{"compound": "C10H4Br2N4S4", "space_group": "P21/c", "system": "at 2 GPa", "method": "rVV10", "atomic volume [Å³ per atom]": 13.5, "measured": "C10H4Br2N4S4 (P21/c) at ambient pressure: volume = 15.41 Å³/atom (296 K, diffraction)"}
{"compound": "A15 Mo3Si", "system": "+3% isotropic strain within the (001) plane", "method": "r²SCAN", "atomic volume [Å³ per atom]": 15.3, "measured": "unstrained Mo3Si (Pm-3n): volume = 14.64 Å³/atom (diffraction)"}
{"compound": "Ta2V2CrRh", "space_group": "P2/m", "method": "r²SCAN", "atomic volume [Å³ per atom]": 14.7}
{"compound": "Ba2MnMoO6", "space_group": "Fm-3m", "method": "PBEsol", "atomic volume [Å³ per atom]": 12.8, "measured": "volume = 13.62 Å³/atom (diffraction)"}
{"compound": "IrNiZn6", "space_group": "Pmm2", "method": "PBEsol", "atomic volume [Å³ per atom]": 13.0}
{"compound": "Co3Y4Zn", "space_group": "Pmm2", "system": "-1% isotropic strain within the (010) plane", "method": "MACE-MPA-0 (machine-learned potential)", "atomic volume [Å³ per atom]": 21.0}
{"compound": "In2Ta3Ti3", "space_group": "I4mm", "method": "SOGGA", "atomic volume [Å³ per atom]": 17.8}
{"compound": "rhombohedral KNbO3", "space_group": "R3m", "system": "-4.5% biaxial strain in the (11-20) plane", "method": "SCAN+rVV10", "atomic volume [Å³ per atom]": 12.1, "measured": "unstrained KNbO3 (P4mm): volume = 12.98 Å³/atom (diffraction)"}
{"compound": "KSbSeTe", "space_group": "R3m", "method": "PET-OMAD-S (machine-learned potential)", "atomic volume [Å³ per atom]": 31.7}
{"compound": "Ir5CuAl4", "space_group": "P4/mmm", "method": "r²SCAN", "atomic volume [Å³ per atom]": 13.3}
{"compound": "PdTe", "space_group": "Fm-3m", "system": "+1.5% biaxial strain in the (001) plane", "method": "PET-OMat-S (machine-learned potential)", "atomic volume [Å³ per atom]": 22.4, "measured": "unstrained PdTe (P63/mmc): volume = 21.17 Å³/atom (diffraction)"}
{"compound": "stannite Cu2GeSe4Zn", "space_group": "I-42m", "system": "+2% axial strain in the [110] direction", "method": "HISS+SOC", "atomic volume [Å³ per atom]": 22.0, "measured": "unstrained Cu2GeSe4Zn (I-42m): volume = 21.73 Å³/atom (diffraction)"}
{"compound": "ordered Mg0.125Hg0.875S0.5Se0.5", "space_group": "P3m1", "method": "PET-OMat-S (machine-learned potential)", "atomic volume [Å³ per atom]": 28.4}
{"compound": "Bi3InS6", "space_group": "R3m", "system": "pressure: 1 GPa", "method": "MACE-MPA-0+D3(BJ) (machine-learned potential)", "atomic volume [Å³ per atom]": 24.3}
{"compound": "As2Cr3O2Sr2", "space_group": "I4/mmm", "system": "nonmagnetic calculation", "method": "PBEsol", "atomic volume [Å³ per atom]": 15.5}
{"compound": "La2CoGa8", "space_group": "P4/mmm", "system": "+2% uniaxial strain along [100]", "method": "r²SCAN", "atomic volume [Å³ per atom]": 19.9}
{"compound": "FeMn5", "space_group": "Amm2", "method": "PBEsol", "atomic volume [Å³ per atom]": 10.2}
{"compound": "Ga2O8PTa", "space_group": "Cmmm", "system": "pressure: 6 GPa", "method": "PET-OMat-S (machine-learned potential)", "atomic volume [Å³ per atom]": 9.8}
{"compound": "Ca4SnSiO8", "space_group": "Cmmm", "method": "SevenNet-0 (machine-learned potential)", "atomic volume [Å³ per atom]": 12.4}
{"compound": "C5H10F6N2O4S2", "space_group": "P21/c", "method": "rVV10", "atomic volume [Å³ per atom]": 10.7, "measured": "volume = 11.18 Å³/atom (133 K, diffraction)"}
{"compound": "Ru3Ni", "space_group": "Pmm2", "system": "-0.75% biaxial strain in the (001) plane", "method": "rev-vdW-DF2", "atomic volume [Å³ per atom]": 12.9}
{"compound": "C28H24N2O4Te4", "space_group": "P-1", "method": "rVV10", "atomic volume [Å³ per atom]": 11.3}
{"compound": "Se", "space_group": "R-3m", "system": "at 1.5 GPa", "method": "rev-vdW-DF2", "atomic volume [Å³ per atom]": 24.4, "measured": "Se (P21/c) at ambient pressure: volume = 28.47 Å³/atom (173 K, diffraction)"}
{"compound": "B2 CdO", "method": "PET-OMAD-S (machine-learned potential)", "atomic volume [Å³ per atom]": 12.0, "measured": "CdO (Fm-3m): volume = 12.95 Å³/atom (diffraction)"}